First-principles data

crystal; symmetry; functional; calculated least direct gap [eV]; measured
Cu2WS4; P-42m; HSE06; 2.66; -
tetragonal BaO2; -; r²SCAN; 2.69; -
AlCOSc; #166; HSE06; 2.43; -
β-Zn2P2O7; C2/m; HSE06; 6.53; -
Ga9Al7O24; P1; HSE06; 5.30; -
cesium barium niobium oxide Cs2BaNb2O7; #12; HSE06; 3.89; -
Li5TeI3; P-3m1; HSE06; 3.86; -
CsPo2Y; #166; HSE06; 2.23; -
CN3NaSi; #29; r²SCAN; 4.68; -
2H-MoTe2; #194; HSE06; 1.40; smallest direct gap 1.03 eV (room-temperature photoluminescence)
CaAs2O6; P-31m; HSE06; 6.09; -
B2NbO6Rb; #2; HSE06; 4.28; -
Ca2H2S3; #166; PBEsol; 3.34; -
lithium barium yttrium telluride LiBaYTe3; #63; r2SCAN+rVV10; 1.44; -
calcium titanium tantalum nitride Ca3Ti2Ta2N8; #12; HSE06; 1.68; -
K3VO4·2H2O; I-42d; HSE06; 5.54; -
tantalum oxide Ta2O5; #141; HSE06; 4.31; Ta2O5 (Amm2): band gap 4.0 eV (powder, diffuse reflectance)
potassium indium vanadium oxide K3InV2O8; #164; HSE06; 5.08; -
half-Heusler HfNiPb; -; HSE06; 1.53; -
calcium bismuth vanadium oxide Ca2BiVO6; #36; HSE06; 4.21; -
BBa3N3; #123; HSE06; 1.42; -
pyrochlore Hg2Nb2O7; -; r²SCAN; 1.54; -
thallium hafnium sulfide Tl2HfS3; #11; HSE06; 1.69; -
cesium sulfide Cs2S2; #71; HSE06; 2.95; -